We ran PBEsol on SnGeSb4S8 [Cm] (on the lattice of SnGeSb4Se8) and found that its directional harmonic mean hole mass ⟨1/m$_h$*⟩⁻¹ is 0.445 m0.
We ran PBEsol on Mg$_2$HgSeTe$_2$ [No. 119] (on the lattice of Cd2HgSeTe2) and found that its lowest optical phonon frequency at Γ (imaginary shown as negative) is 30.55 cm^-1.
We ran revPBE on Ta$_3$CN$_2$ [No. 44] (+3% biaxial strain in the (001) plane) and found that its mean atomic volume is 12 Å3/atom.
When Zr$_2$As$_3$Se [No. 99] is calculated with PBE, the average DOS within approximately ±0.2 eV of the Fermi level is 0.214 states/eV per atom.
We ran HSE06 on In3GaN4 [P3m1] (+0.5% biaxial strain in the (0001) plane) and found that its calculated VBM–CBM gap is 1.0 eV.
We ran PET-MAD-S 1.6 (machine-learned potential) on TaV$_2$NbSi$_4$ [No. 47] and found that its ΔH$_f$ is -0.2 eV/atom.
We ran PBE on ZrVSi$_2$ [No. 47] and found that its mean atomic volume is 16 Å3/atom.
When SnSSe [No. 156] (+0.8% biaxial strain in the (0001) plane) is calculated with PBEsol+D3, the calculated VBM–CBM gap is 0.4 eV. Experimentally, SnSSe (alloy, P-3m1) has a band gap of 1.59 eV (nanostructure, diffuse reflectance).
When RbLuSe$_2$ [No. 166] (-3% uniaxial strain along [0001]) is calculated with PBE, the E(ε) − E(0) is 5.105 meV per atom and the longitudinal stress in uniaxial tension (+) or compression (−) is -1.788 GPa.
We ran r2SCAN on MnSi$_2$ [No. 140] and found that its mean atomic volume is 12 Å3/atom.
When InAlBi$_2$ [No. 160] is calculated with PBE+D3 (remark: doubtful), the average DOS within approximately ±0.2 eV of the Fermi level is 0.051 states/eV per atom.
When In$_4$PN$_3$ [No. 215] is calculated with GFN1-xTB (tight binding), the bulk modulus B is 73 GPa.